Simulation summary

Compound; Space group; System; Method; Remark; Calculated band gap [eV]; experimental value
trigonal ordered Si0.5Ge0.5; P3m1; -0.75% (0001) biaxial strain; GFN1-xTB (tight binding); -; 0.29; Si0.5Ge0.5 (alloy, amorphous): optical gap = 1.43 eV (film, hydrogenated a-Si,Ge:H, about 50 at.% Ge, magnetron sputtered, Tauc plot)
monoclinic ordered In0.75Al0.25N; Pm; -2.25% uniaxial deformation along [010], cell otherwise fixed; HSE06@PBE; -; 1.24; -
ZrPtS2Se2; -; two-dimensional crystal; GLLB-SC; -; 1.13; -
Zr2NbRu3Si3; Amm2; -2% uniaxial strain along [010]; DFT (PBEsol); -; 0.00; -
trigonal ordered Mg0.125Zn0.875S0.75Se0.25; P3m1; +1.5% (0001) biaxial strain; DFT (PBEsol); -; 1.53; -
monoclinic ordered CdS0.5Te0.25Se0.25; Pm; Pm site ordering, fraction of unlike pairs = 46%; r2SCAN meta-GGA; -; 0.84; -
CuPt-ordered Ga0.5Al0.5As; -; -; HSE06@PBE; -; 0.77; -
PbSn3O4; -; sheet, -1.2% uniaxial strain along a shortest lattice vector; HSE06@PBE; -; 3.40; -
CrVO4-type PVO4; -; [100] axis strained uniaxially by -3.6%; r2SCAN meta-GGA; not the ground state; 0.61; -
tetragonal SnC3; P-4m2; [001] axis strained uniaxially by +1.6%; PBE0@PBE; -; 1.53; -
Ge4S2SeTe; Pm; -2% biaxial strain in the (001) plane; HSE06@PBE; -; 0.48; -
cubic perovskite PbSnO3; -; -; GW (G₀W₀@PBEsol); -; 2.14; PbSnO3 (Fd-3m): band gap = 2.8 eV (powder, UV-vis diffuse reflectance)
orthorhombic SnMgO2; Imma; (001)-plane biaxial strain: +3%, cell clamped out of plane; HSE06 hybrid DFT; -; 2.54; -
GeSb2Se4; -; sheet, +2% uniaxial strain in its plane, at right angles to a shortest lattice vector, other dimensions held; rev-vdW-DF2; -; 0.00; -
GaAl3N4; P3m1; -; GW (G₀W₀@PBE); -; 4.63; Al0.75Ga0.25N (alloy, wurtzite, P63mc): band gap = 5.25 eV (film, 300 K, deep-UV photoluminescence)
beta-Si3N4; -; -; DFT (PBE); -; 4.25; Si3N4 (amorphous): band gap = 5.0 eV (stoichiometric)
cubic HfCoSi; F-43m; using the VCoSi cell parameters; DFT (PBEsol); -; 0.00; -
SiC3O8; P3m1; -; HSE06@PBE; -; 4.20; -
CdSnTe2; P4mm; -; DFT-LDA; -; 0.00; -
rhombohedral ordered In1.5Al0.5O3; R3; -; HSE06@PBE; -; 3.12; -
monoclinic ordered MoS0.25Se0.25Te1.5; Pm; -; DFT-LDA; -; 0.59; -
monoclinic Hf3GeO8; P2/m; -; HSE06 hybrid DFT; -; 4.09; -
tetragonal Cs2CaH2Cl2; P4/mmm; using the Rb2CaH2Cl2 cell parameters; PBE+D4; -; 3.87; -
tetragonal BaBiO2Br; I4mm; +2% uniaxial deformation along [110], cell otherwise fixed; WC; -; 1.75; -